Calculated properties

beta-cristobalite silicon(IV) oxide (space group I-42d); non-SCC DFTB (tight binding); V/N 14.1 Å^3/atom [experimental value: SiO2 (P3221): volume = 12.56 Å³/atom (diffraction)]